Calculations on hexagonal La₂O₃ (at 6 GPa) with vdW-DF-cx yield an atomic volume of 15 A^3/atom. When La2O3 (Ia-3) at ambient pressure is measured, the volume is 18.62 Å³/atom (diffraction). With r2SCAN, we obtain for SrGaSnH [P3m1] (+3% uniaxial strain along [0001]) an atomic volume of 23 A^3/atom. Measurements on unstrained SrGaSnH (P3m1) find a volume of 22.59 Å³/atom (diffraction). With PBEsol, we obtain for SrH₂ [Fm3̄m] an atomic volume of 16 A^3/atom. When SrH2 (Pnma) is measured, the volume is 14.93 Å³/atom (293 K, diffraction). With PBE, we obtain for 3C-SiC (-0.5% biaxial strain in the (001) plane) an atomic volume of 10 A^3/atom. Experiment gives unstrained SiC (F-43m) a volume of 10.35 Å³/atom (diffraction). With PBE, we obtain for NaTiS2 [R-3m] an atomic volume of 18 A^3/atom. Experimentally, it has a volume of 17.87 Å³/atom (diffraction). With LDA, we obtain for diamond-cubic Ge an atomic volume of 23 A^3/atom. Measurements on it find a volume of 22.64 Å³/atom (298 K, diffraction). Calculations on alpha-Sn [Fd3̄m] (+3% biaxial strain in the (001) plane) with PBE yield an atomic volume of 38 A^3/atom. Experiment gives unstrained Sn (Fd-3m) a volume of 34.19 Å³/atom (diffraction). With PET-OMat-S+D3(BJ) (machine-learned potential), we obtain for periclase (MgO) (at 3 GPa) an atomic volume of 9 A^3/atom. Experiment gives MgO (Fm-3m) at ambient pressure a volume of 9.35 Å³/atom (300 K, diffraction). Calculations on α-Zr [P6₃/mmc] (at 4.5 GPa) with PBEsol yield an atomic volume of 22 A^3/atom. When Zr (P63/mmc) at ambient pressure is measured, the volume is 23.28 Å³/atom (diffraction). Calculations on RhTa₃ [Pm3̄m] with r2SCAN yield an atomic volume of 17 A^3/atom. Calculations on InGaP₂ [P4/mmm] with PBEsol yield an atomic volume of 19 A^3/atom. With PET-OMat-S (machine-learned potential), we obtain for cubic ZnSe (at 1.5 GPa) an atomic volume of 23 A^3/atom. As measured, ZnSe (F-43m) at ambient pressure has a volume of 22.76 Å³/atom (diffraction). With PBEsol, we obtain for cuprite (Cu₂O) (at 20 GPa) an atomic volume of 11 A^3/atom. Experiment gives Cu2O (Pn-3m) at ambient pressure a volume of 12.96 Å³/atom (diffraction). Calculations on LaLiSi₃ [I4mm] with PBE yield an atomic volume of 19 A^3/atom. Calculations on half-Heusler HfNiSn (+3.6% biaxial strain in the (001) plane) with revPBE yield an atomic volume of 21 A^3/atom. When unstrained HfNiSn (F-43m) is measured, the volume is 18.76 Å³/atom (diffraction). With PBE, we obtain for RuCuAl₂ [P4/mmm] an atomic volume of 13 A^3/atom. With PBEsol, we obtain for CuZnSTe [R3m] an atomic volume of 21 A^3/atom. With PBEsol, we obtain for L12 TiPd₃ an atomic volume of 14 A^3/atom. Measurements on it find a volume of 13.94 Å³/atom (diffraction). Calculations on rock salt SrS (+1% uniaxial strain along [001]) with optB86b-vdW yield an atomic volume of 27 A^3/atom. In experiments on unstrained SrS (Fm-3m), the volume is 27.27 Å³/atom (diffraction). Calculations on zinc-blende ZnS [F-43m] (-3% biaxial strain in the (001) plane) with TPSS yield an atomic volume of 19 A^3/atom. When unstrained ZnS (F-43m) is measured, the volume is 19.09 Å³/atom (diffraction). With PBEsol, we obtain for BaCd₃F₈ [Pm3̄m] an atomic volume of 15 A^3/atom. With PBEsol, we obtain for zinc blende BeSe [F4̄3m] (at 4 GPa) an atomic volume of 16 A^3/atom. With MEAM (force field), we obtain for beta-CoAl (at 5 GPa) an atomic volume of 11 A^3/atom. With PBEsol, we obtain for ZrF2 [I4/mmm] an atomic volume of 12 A^3/atom. With PBE+D3(BJ), we obtain for rock salt KCl an atomic volume of 31 A^3/atom. In the lab, KCl (Fm-3m) shows a volume of 31.15 Å³/atom (diffraction). With PET-OMAD-S (machine-learned potential), we obtain for LaZn5 [P6/mmm] an atomic volume of 17 A^3/atom. In the lab, it shows a volume of 18.36 Å³/atom (296 K, diffraction). Calculations on SrBi2O6 [P-31m] with PBE yield an atomic volume of 17 A^3/atom. As measured, it has a volume of 15.77 Å³/atom (diffraction). Calculations on CaF₂ [Fm3̄m] (+0.5% uniaxial strain along [001]) with PBEsol yield an atomic volume of 13 A^3/atom. When unstrained CaF2 (Fm-3m) is measured, the volume is 13.59 Å³/atom (diffraction). Calculations on AlB2-type TiB₂ [P6/mmm] with r2SCAN yield an atomic volume of 9 A^3/atom. Measurements on it find a volume of 8.55 Å³/atom (diffraction). With PBEsol, we obtain for BaMg2Bi2 [C2/m] an atomic volume of 33 A^3/atom. When BaMg2Bi2 (P-3m1) is measured, the volume is 33.63 Å³/atom (diffraction). Calculations on B4 MgSe (+1% biaxial strain in the (0001) plane) with PBE yield an atomic volume of 28 A^3/atom. With LDA, we obtain for LiGaSe₂ [I4̄2d] an atomic volume of 22 A^3/atom. In experiments on LiGaSe2 (Pna21), the volume is 22.98 Å³/atom (diffraction).